## Rb3Hg2Cl7 (I4/mmm)
r2SCAN+rVV10 results
volume: 30.3 Å³/atom

## BaCaSiO4 (Pnma)
r²SCAN results
volume: 14.7 Å³/atom
experimental value: BaCaSiO4 (P63mc): volume = 13.17 Å³/atom (diffraction)

## LaNi2Be2 (I4/mmm)
r²SCAN results
volume: 14.8 Å³/atom

## TlY2F7 (Cmmm)
r²SCAN results
volume: 17.2 Å³/atom

## YZrNi2 (Pmn21)
r²SCAN results
volume: 18.2 Å³/atom

## NaTeF5 (sodium pentafluorotellurate(IV)) (Cm)
r²SCAN results
volume: 15.3 Å³/atom
experimental value: NaTeF5 (Pnma): volume = 15.44 Å³/atom (diffraction)

## MoAl5 (R-3c)
r²SCAN results
volume: 15.2 Å³/atom
experimental value: volume = 15.47 Å³/atom (diffraction)

## Ni3Zn2Ge2 (R-3m)
r²SCAN results
volume: 13.1 Å³/atom

## CsTa3Se6 (P-31m)
PBE results
volume: 30.0 Å³/atom

## Sc2SnC (P63/mmc)
r²SCAN results
volume: 18.2 Å³/atom

## NaPa9 (C2/m)
r²SCAN results
volume: 25.1 Å³/atom

## AcGaSi (P213)
r²SCAN results
volume: 25.5 Å³/atom

## SrYPd6 (P4/mmm)
r²SCAN results
volume: 17.9 Å³/atom

## Na2MoO4 (I-42d)
r²SCAN results
volume: 16.7 Å³/atom
experimental value: Na2MoO4 (Fd-3m): volume = 13.50 Å³/atom (298 K, diffraction)

## Ca3Y8N9H2 (C2/m)
r2SCAN+rVV10 results
volume: 14.8 Å³/atom

## NiZrTe (I4/mmm)
r2SCAN+rVV10 results
volume: 21.6 Å³/atom

## 4Hc-TaSe2 (P63mc)
optB86b-vdW results
volume: 21.9 Å³/atom
experimental value: volume = 21.75 Å³/atom (diffraction)

## Li2PbCl6 (C2/m)
r2SCAN+rVV10 results
volume: 22.9 Å³/atom

## K2Li6Pd (P-3m1)
r²SCAN results
volume: 29.5 Å³/atom

## PrSmThAl4 (Pmmn)
r²SCAN results
volume: 25.9 Å³/atom

## ZrMoRu2 (I4/mmm)
r2SCAN+rVV10 results
volume: 15.8 Å³/atom

## ScNi3Ru3P4 (Amm2)
PBEsol results
volume: 12.6 Å³/atom

## ThCu2Si2 (I4/mmm)
r2SCAN+rVV10 results
volume: 16.4 Å³/atom

## Pd4Sn (I4/m)
r²SCAN results
volume: 15.8 Å³/atom

## RbTl3O2F4 (Pmc21)
r2SCAN+rVV10 results
volume: 16.8 Å³/atom

## K2Cu2GeS4 (P2/c)
r²SCAN results
volume: 21.5 Å³/atom

## ZrNiGa (P-62m)
r²SCAN results
volume: 15.6 Å³/atom

## Tl2TeI4 (I4/mmm)
r2SCAN+rVV10 results
volume: 41.2 Å³/atom

## La4AlTe3 (Pm-3m)
r2SCAN+rVV10 results
volume: 33.6 Å³/atom

## Hf12Ti9Mo4Sn15 (P63/mcm)
LDA results
volume: 19.0 Å³/atom

## Na2S2O3 (disodium thiosulfate) (Pnma)
r²SCAN results
volume: 16.5 Å³/atom
experimental value: Na2S2O3 (P21/c): volume = 16.00 Å³/atom (diffraction)

## Pt2GeTe (P3m1)
r²SCAN results
volume: 21.1 Å³/atom